First-principles data

## orthorhombic RbH₂PO₄
r2SCAN results
volume: 13.3 Å³ per atom
measured: volume 13.04 Å³/atom (diffraction)

## GeSi2 in Cm, -0.8% uniaxial strain along [010]
Tersoff (force field) results
volume: 22.9 Å³ per atom

## CdZn₃O₄ in Pm, -1.5% equibiaxial strain in (001)
HSE06 results
calculated energy band gap: 1.87 eV
measured: CdZn3O4 (alloy, P63mc): band gap 2.46 eV (film, near-band-edge luminescence)

## MgHg₂S₂Se in P3m1
SevenNet-0 (machine-learned potential) results
lowest zone-center optical phonon frequency (negative if imaginary): 15.37 1/cm

## RuNiSi₄ in R3̄m, P = 6 GPa
RPBE results
density of electronic states g(E) within roughly 0.2 eV on either side of the Fermi level: 0.336 states/eV per atom

## hexagonal Laves phase TiFe₂, -3% equibiaxial strain in (0001)
PBEsol results
strain perpendicular to the (0001) plane: 2.663 %

## MgCdZn2Si2O8 in C2, -1% biaxial strain in the (010) plane
PBEsol results
electron effective mass m*: 0.34 m_0

## Mn in Fm3̄m
PBE results
volume: 10.8 Å³ per atom
measured: Mn (I-43m): volume 12.21 Å³/atom (298 K, diffraction)

## SnWO5 in I4mm
PBEsol results
heat of formation: -1.75 eV/atom

## KSrCO₃F in P6̄m2, +0.75% strain applied along the [0001] axis
PET-MAD-S 1.6+D3(BJ) (machine-learned potential) results
E(ε) − E(0): 0.298 meV per atom
longitudinal stress in uniaxial tension (+) or compression (−): 0.797 GPa

## Sb4Al2P3As3 in P3m1, at 3 GPa
r2SCAN0 results
calculated energy band gap: 0.00 eV

## HfZr₂WF₁₂ in R3̄m, under uniaxial strain of +1.5% in the [11̄00] direction, other dimensions fixed
LDA results
nearest-neighbor distance averaged over all atoms: 2.025 Å
shortest W–X distance (X in the first shell): 2.023 Å
distance from tungsten to the furthest atom in its first coordination sphere: 2.042 Å